Simulation summary

Formula	Symmetry	System	Method	Remark	Result	experiment
MgSnF6	P312	-	PBE0	-	theoretical smallest direct gap 8.354 eV	-
In3Bi6SbAs2	C2/m	-	PET-MAD-S 1.6 (machine-learned potential)	-	bulk modulus 48 GPa	-
Eu4Sb2O	I4/mmm	-	PBEsol+SOC	-	net magnetic moment 3.97 μB per atom	-
Sr4PSbICl	P1	-	hybrid DFT (HSE06)	doubtful: it includes the strain energy of another functional's geometry	energy relative to the P2/m order 5.068 meV/atom	-
Ba2Ag2Te2Se	C2/m	-	DFT-PBEsol	-	formation energy -1.07 eV per atom	-
H-type La2Si2O7	-	-	DFT (r2SCAN)	-	longest distance from O to its first shell of neighbours 1.669 Å	-
CsCl-type NpAs	Pm-3m	-	rVV10	-	density of states within about 0.2 eV of the Fermi level 2.270 states/eV per atom; mean Fermi velocity 1.351 10⁵ m/s; spin polarisation near the Fermi level 95.62 %; shear modulus (Hill average) 13.85 GPa; Young's modulus (Hill average) 39.44 GPa; largest spin moment on one atom 3.661 μB	NpAs (Fm-3m): ordered moment 2.5 μB (for Np)
spinel Si3N4	-	+3% biaxial strain in the (111) plane	MACE-MPA-0 (machine-learned potential)	-	energy relative to the unstrained cell 38.90 meV/atom; mean in-plane stress, positive in tension 22.68 GPa	-
Co4AgNi	P-6m2	-	DFT (LDA)	-	net magnetic moment 1.24 μB per atom	-
NpBr4	I4_1/amd	+0.75% biaxial strain in the (100) plane	DFT (r2SCAN)	-	theoretical band gap 0.51 eV	-
TaNb3Co4P4	Pm	at 3 GPa	DFT (r2SCAN)	-	longest distance from Ta to its first shell of neighbours 2.981 Å; change in volume -1.121 %	-
PtSeO4	Cmcm	at 7.5 GPa	hybrid DFT (HSE06)	-	lattice constant a 6.373 Å; lattice constant b 6.581 Å; lattice constant c 6.364 Å; density 8.412 g/cm³; mean distance to the nearest neighbour 1.840 Å; shortest distance from O to its first shell of neighbours 1.688 Å	-